Computed values

[HSE06 hybrid DFT] CoB (P-6m2), on the lattice of RuB: electronic density of states near the Fermi level (within about 0.2 eV) = 0.242 states/eV per atom, spin polarization P close to the Fermi level = -7.95 %, largest local magnetic moment (spin contribution) = 1.698 μB
[r2SCAN meta-GGA] tetragonal CaTaN2 (I4_1/amd, #141): electronic density of states near the Fermi level (within about 0.2 eV) = 0.308 states/eV per atom
[r2SCAN meta-GGA] tetragonal PbZnSTe (I-4m2, #119), at the lattice parameters of PbCdSTe: electronic density of states near the Fermi level (within about 0.2 eV) = 0.060 states/eV per atom
[DFT (PBEsol)] NpS (Fm-3m), +2.4% biaxial strain in the (001) plane, other dimensions held: average nearest-neighbor distance ⟨d_NN⟩ = 2.698 Å, shortest S–neighbor distance in the first coordination shell = 2.698 Å, maximum first-shell bond length around sulfur = 2.762 Å
[r2SCAN meta-GGA] monoclinic Mg3Nb2O8 (C2/m, #12), [100] axis strained uniaxially by -3%: lattice parameter along the a axis = 10.16 Å, b-axis length = 6.134 Å, cell length c = 5.178 Å, ρ = 4.242 g/cc, average nearest-neighbor distance ⟨d_NN⟩ = 1.899 Å, shortest Mg–neighbor distance in the first coordination shell = 2.049 Å
[r2SCAN meta-GGA] Y6MoO12 (R-3): computed minimum direct band gap = 2.699 eV
[MACE-MPA-0 (machine-learned potential)] orthorhombic ZrCrAs (Pnma, #62): wavenumber of the lowest-lying optical phonon at the Brillouin zone centre (negative if imaginary) = 87.83 1/cm
[DFT (PBEsol)] trigonal TaNbInGe (P-3m1, #164): electronic density of states near the Fermi level (within about 0.2 eV) = 0.709 states/eV per atom
[PET-MAD-S 1.6 (machine-learned potential)] tetragonal Zr2GeAs3 (P-4m2, #115): wavenumber of the lowest-lying optical phonon at the Brillouin zone centre (negative if imaginary) = 79.21 1/cm
[r2SCAN meta-GGA] CaSn2Te3 (P-3m1): absorption edge at α = 10 μm⁻¹ = 1.581 eV, reflectance (589 nm) = 54.31 %, refractive index at 589 nm = 5.797, absorption index k at 589 nm = 2.134, refractive index at 193 nm = 0.946, absorption index k at 193 nm = 1.532
[DFT (PBEsol)] rorisite (CaFCl) (P4/nmm), -1.2% biaxial strain in the (001) plane: mean atomic volume = 16.6 Å3/atom; vs lab value: unstrained CaFCl (P4/nmm): volume 17.23 Å³/atom (diffraction)
[TPSS] monoclinic Be2HgSe3 (Cc, #9): computed minimum direct band gap = 1.798 eV
[r2SCAN meta-GGA] TiW2MoCo8 (P3m1): electronic density of states near the Fermi level (within about 0.4 eV) = 1.103 states/eV per atom, spin polarization P close to the Fermi level = -31.01 %, largest local magnetic moment (spin contribution) = 1.708 μB
[r2SCAN meta-GGA] Fe2Ti3O8 (C2/m): mean atomic volume = 10.8 Å3/atom
[rVV10] monoclinic Cr2Br7Cl (Cm, #8) (remark: without LO-TO splitting): highest optical phonon frequency at Γ = 304 1/cm
[r2SCAN meta-GGA] tetragonal LaNiO2 (P4/mmm, #123), at 15 GPa: mean atomic volume = 12.1 Å3/atom